Simulation summary

At the HSE level, In3HfRh8 (P3m1) (on the lattice of Cd3HfRh8) shows a calculated band gap of 0.0 eV.
At the GW (G0W0 from r2SCAN) level, InKP2S7 (C2) (under 1 GPa) shows a calculated band gap of 3.7 eV.
At the GW (G0W0 from HSE06) level, beta-InSe shows a calculated band gap of 1.6 eV. In experiments on it, the band gap is 1.27 eV (300 K, optical absorption).
According to r²SCAN, Ga5InP3Sb3 (P3m1) has a calculated band gap of 0.0 eV.
According to HSE, Be3Ba3As2PH3 (R3) (biaxially strained by +1.6% in the (10-10) plane) has a calculated band gap of 2.1 eV.
According to HSE, KBe2F5 (C2) (+0.5% uniaxial strain along [001]) has a calculated band gap of 9.5 eV.
According to rVV10, SnBrI (Pnma) (+1.5% (001) biaxial strain, out-of-plane dimension fixed) has a calculated band gap of 2.1 eV.
According to GGA-PBEsol, Ni4VHf (Pmmn) has a calculated band gap of 0.0 eV.
At the rVV10 level, C4H12F4O2Se2Sn2 (P-1) (at 2 GPa) shows a calculated band gap of 3.5 eV.
According to HSE06+D3(BJ), Pd3Sb2S8 (P-3m1) has a calculated band gap of 1.9 eV.
At the HSE level, Sc4Pd3Au (Pm) shows a calculated band gap of 0.0 eV.
At the r²SCAN level, BAl3N2As2 (Cmm2) shows a calculated band gap of 0.0 eV.